Simulation summary

HSE06 gives vanadium at the molybdenum position in monoclinic MoLa2O6 (space group #14) (1 in 4) a calculated largest energy gap near the Fermi level of 2.429 eV, a calculated E_LUMO − E_HOMO of 1.001 eV, a total magnetization of the cell of 1 μB and a maximum local spin moment of 0.309 μB. Experiment gives undoped MoLa2O6 (I-42m) a band gap of 3.65 eV (powder, absorption edge from reflection spectrum). PBEsol gives tetragonal LuFr3F6 (space group #87) a calculated largest energy gap near the Fermi level of 4.732 eV and a calculated E_LUMO − E_HOMO of 4.732 eV. r2SCAN+D4 gives Te_Ga× (site 2 of 3) in trigonal Ga3In5TeSe7 (space group #156) (48-atom cell) a calculated largest energy gap near the Fermi level of 0.429 eV and a calculated E_LUMO − E_HOMO of 0.000 eV. PBEsol gives Hf substituting for Sc (site 1 of 3) in Sc5In2N7 (space group C2/m) (1 in 10) (remark: doubtful: it relaxed to a cell whose proportions differ from the given one's by over 8%) a calculated largest energy gap near the Fermi level of 0.819 eV and a calculated E_LUMO − E_HOMO of 0.000 eV. HISS predicts that F_Cl in tetragonal Ba4SbTe2Cl (space group #139) (1 in 5) has a calculated largest energy gap near the Fermi level of 1.454 eV and a calculated E_LUMO − E_HOMO of 1.454 eV. r2SCAN+D3(BJ)-ATM gives As_Se (site 4 of 7) in α-Bi8K2Se13 (1 in 26) a calculated largest energy gap near the Fermi level of 0.952 eV and a calculated E_LUMO − E_HOMO of 0.000 eV. As measured, undoped Bi8K2Se13 (β, P21/m) has an optical gap of 0.59 eV (infrared absorption). r²SCAN predicts that Na substituting for Li in Li2Cu2TeO6 (space group C2/m) (1 in 8) has a calculated largest energy gap near the Fermi level of 1.544 eV and a calculated E_LUMO − E_HOMO of 1.544 eV. RS-DDH gives a neutral Ga vacancy in InGa6AlN8 (space group F-43m) (32-atom cell) (remark: doubtful: the moment doesn't fit the electron count, so bands are partly filled on this k-mesh) a calculated largest energy gap near the Fermi level of 0.949 eV, a calculated E_LUMO − E_HOMO of 0.000 eV, a total magnetization of the cell of 0.500 μB and a maximum local spin moment of 0.447 μB. r2SCANh gives orthorhombic SnHgAg2S4 (space group #31) a calculated largest energy gap near the Fermi level of 0.962 eV and a calculated E_LUMO − E_HOMO of 0.962 eV. Experiment gives it a band gap of 1.32 eV (wurtzite-stannite). r2SCAN+D3(BJ)-ATM predicts that In_Sc in wolframite-type TaScO4 (1 in 8) has a calculated largest energy gap near the Fermi level of 4.520 eV and a calculated E_LUMO − E_HOMO of 4.520 eV. LAK gives V_B× in trigonal AlBN2 (space group #156) (36-atom cell) a calculated largest energy gap near the Fermi level of 3.694 eV and a calculated E_LUMO − E_HOMO of 0.644 eV. PBEsol predicts that Se_Br in tetragonal EuHBr (space group #129) (1 in 8) has a calculated largest energy gap near the Fermi level of 0.338 eV and a calculated E_LUMO − E_HOMO of 0.000 eV. HSE06 gives Al_Na× in tetragonal AlNaSe2 (space group #122) (32-atom cell) a calculated largest energy gap near the Fermi level of 1.730 eV and a calculated E_LUMO − E_HOMO of 1.730 eV. HSE12s gives V_Sc× in rhombohedral Ga2InScN4 (space group #166) (32-atom cell) a calculated largest energy gap near the Fermi level of 1.780 eV, a calculated E_LUMO − E_HOMO of 0.000 eV, a total magnetization of the cell of 2.995 μB and a maximum local spin moment of 0.249 μB. HSE06 predicts that enargite-type Cu3PSe4 has a calculated largest energy gap near the Fermi level of 1.085 eV and a calculated E_LUMO − E_HOMO of 1.085 eV. Experimentally, it has a band gap of 1.35 eV (optical band gap). N12 predicts that Ga_P× (site 4 of 7) in rhombohedral Al2Ga4InP7 (space group #160) (42-atom cell) (remark: doubtful: the moment doesn't fit the electron count, so bands are partly filled on this k-mesh) has a calculated largest energy gap near the Fermi level of 0.652 eV and a calculated E_LUMO − E_HOMO of 0.000 eV. HSE06 gives MgCd2ZnO4 (space group C2/m) a calculated largest energy gap near the Fermi level of 2.117 eV and a calculated E_LUMO − E_HOMO of 2.117 eV. PBEsol gives W_Zn in ilmenite-type SnZnO3 (space group #148) (1 in 8) (remark: doubtful: the moment doesn't fit the electron count, so bands are partly filled on this k-mesh) a calculated largest energy gap near the Fermi level of 0.914 eV and a calculated E_LUMO − E_HOMO of 0.000 eV. In the lab, undoped SnZnO3 (R-3) shows an optical gap of 3.7 eV (at an unstated temperature, by optical absorption). HSE06 gives Cl_Se (next to 1 Cd, 2 Hg and 1 Zn) in monoclinic Zn3HgCd2Se6 (space group #8) (1 in 18) a calculated largest energy gap near the Fermi level of 1.444 eV and a calculated E_LUMO − E_HOMO of 0.000 eV. HSE06 gives a neutral O vacancy (next to 1 Na and 3 Zn) in KNaZn3O4 (space group Cm) (27-atom cell) a calculated largest energy gap near the Fermi level of 2.891 eV and a calculated E_LUMO − E_HOMO of 2.891 eV. HSE06 predicts that Ir substituting for Co in MgLa2CoO6 (space group R-3) (1 in 4) has a calculated largest energy gap near the Fermi level of 2.462 eV, a calculated E_LUMO − E_HOMO of 0.000 eV, a total magnetization of the cell of 4 μB and a maximum local spin moment of 1.474 μB. MGGAC gives V_Cd× (site 4 of 5) in monoclinic Cd8Se3Te5 (space group #8) (32-atom cell) (remark: doubtful: the moment doesn't fit the electron count, so bands are partly filled on this k-mesh) a calculated largest energy gap near the Fermi level of 1.585 eV and a calculated E_LUMO − E_HOMO of 0.000 eV. DSH predicts that Ge substituting for Zn in wurtzite ZnTe (space group P63mc) (1 in 18) has a calculated largest energy gap near the Fermi level of 1.814 eV and a calculated E_LUMO − E_HOMO of 1.814 eV. Measurements on ZnTe (P63mc) find a band gap of 2.3 eV (nanostructure, micro-photoluminescence of single nanowires at room temperature). HSE06 gives Se substituting for O (site 1 of 2) in La2CdZnAs2O2 (space group P-4m2) (1 in 16) a calculated largest energy gap near the Fermi level of 1.636 eV and a calculated E_LUMO − E_HOMO of 1.636 eV.